Ga2In5N7 (R3m) was studied in GGA-PBEsol, where its cell volume per atom equals 14.3 Å³/atom.
Within PET-MAD-S 1.6 (machine-learned potential), Pt2CuAl (P4/mmm) (+1% biaxial strain in the (100) plane) is found to have a cell volume per atom of 14.0 Å³/atom.
Pb2TaCGe2 (P3m1) (at 1 GPa) was studied in GGA-PBE, where its N(E) within ~0.2 eV of E_F equals 0.457 states/eV per atom.
ZnZrP (P-62m) (on the lattice of ZrCoP) was studied in PW91, where its N(E) within ~0.2 eV of E_F equals 0.463 states/eV per atom.
Within PBE+rVV10L, HfMoN2 (Pmmn) (on the lattice of HfZrN2) is found to have a N(E) within ~0.2 eV of E_F of 0.222 states/eV per atom.
Within r2SCAN meta-GGA, Pb2SnSiGe4 (Amm2) (-1.5% biaxial strain in the (010) plane) is found to have a ΔE vs. the undeformed cell of 4.579 meV per atom and an average in-plane stress (σ_xx + σ_yy)/2 (tensile > 0) of -1.705 GPa.
Ba2HfZrSe6 (P-3m1) was studied in GGA-PBEsol, where its cell volume per atom equals 27.3 Å³/atom.
Zn8S7Se (P3m1) was studied in DFT-LDA, where its average electron effective mass equals 0.15 mₑ.
tetragonal LaOCl (-3% biaxial strain in the (001) plane) was studied in GGA-PBEsol, where its ΔE vs. the undeformed cell equals 15.26 meV per atom and its average in-plane stress (σ_xx + σ_yy)/2 (tensile > 0) equals -4.375 GPa.
L11 CuPt was studied in WC, where its N(E) within ~0.2 eV of E_F equals 0.419 states/eV per atom and its avg. Fermi velocity v_F equals 7.483 10⁵ m/s.
Al2Cr3Ti3C4 (P-3m1) was studied in SevenNet-l3i5 (machine-learned potential), where its cell volume per atom equals 11.6 Å³/atom.
kesterite-type SnZnCu2S4 was studied in GGA-PBE, where its cell volume per atom equals 20.7 Å³/atom. Experiment gives it a volume of 20.02 Å³/atom (293 K, diffraction).